Sr2IrO4 (distrontium iridium tetroxide) (#139)
functional: DFT (r2SCAN)
volume per atom: 14 Å³/atom
experiment: Sr2IrO4 (I41/acd): volume = 13.89 Å³/atom (diffraction)

NaGeVSe3 (#11)
functional: r2SCAN+rVV10 shifted to the HSE06 gap
calculated absorption onset relative to the band gap: 0.19 eV
direct optical absorption onset E_onset at 10 μm⁻¹: 1.38 eV
optical absorption coefficient for vertical transitions at a wavelength of 589 nm: 20 per μm
ideal solar cell efficiency η (thickness L = 0.5 μm, direct absorption): 0.2 %

Ac2LaNa3Te6 (#12)
functional: r2SCAN+rVV10
avg. Bader vol. (Na): 10.5 Å3
avg. Bader vol. (La): 23.9 Å3
avg. Bader vol. (Ac): 27.2 Å3
avg. Bader vol. (Te): 52.9 Å3

ordered MnFe2Ge0.5Si0.5 (#166)
functional: DFT (r2SCAN)
shear modulus: 78.8 GPa
Young's modulus E: 200 GPa
Poisson's ratio: 0.27
theoretical density: 7.73 g/cm3
bulk modulus B: 144 GPa
universal anisotropy factor AU: 3.5

PbAuSc (#216)
functional: DFT (r2SCAN)
formation enthalpy: -0.7 eV atom⁻¹

Pt8Cr2V (#71)
functional: DFT (r2SCAN)
net spin moment: 0.0 μ_B/atom

Au3Ag2Pd4 (#12)
functional: DFT (r2SCAN)
imaginary part of the dielectric constant due to interband transitions at 0.5 eV: 33
imaginary part of the dielectric constant due to interband transitions at 0.75 eV: 28
imaginary part of the dielectric constant due to interband transitions at 1 eV: 26
imaginary part of the dielectric constant due to interband transitions at 1.25 eV: 25
imaginary part of the dielectric constant due to interband transitions at 1.5 eV: 22
imaginary part of the dielectric constant due to interband transitions at 2 eV: 17

CsMoS2O8 (#147)
functional: hybrid DFT (HSE06)
magnitude of the largest Mo magnetic moment within atomic spheres: 1.79 μB

PdSc2Se (#63)
functional: DFT (r2SCAN)
L* value: 66
CIE 1976 a* coordinate: 5
b* coordinate in CIELAB colour space: 0.00
C* value in CIELAB color space: 5

PtRh2Ru3 (#12)
functional: DFT (r2SCAN)
avg. Bader vol. (Ru): 13.3 Å3
avg. Bader vol. (Rh): 13.7 Å3
avg. Bader vol. (Pt): 15.9 Å3

InAg4Mg (#12)
functional: DFT (r2SCAN)
volume per atom: 18 Å³/atom

AgCuF4 (C2/c)
functional: DFT (r2SCAN)
volume per atom: 13 Å³/atom